crystal	symmetry	system	theory	remark	highest zone-center phonon frequency [cm-1]	measured
CaCdAsI	Pmm2	on the lattice of CaMgAsI	MACE-MPA-0 (machine-learned potential)	without LO-TO splitting	259	-
tetragonal perovskite BaTiO3	-	-0.5% uniaxial strain parallel to [001]	DFT-PBEsol	without LO-TO splitting	517	unstrained BaTiO3 (P4mm): highest zone-centre phonon 515 cm⁻¹ (single crystal, Raman)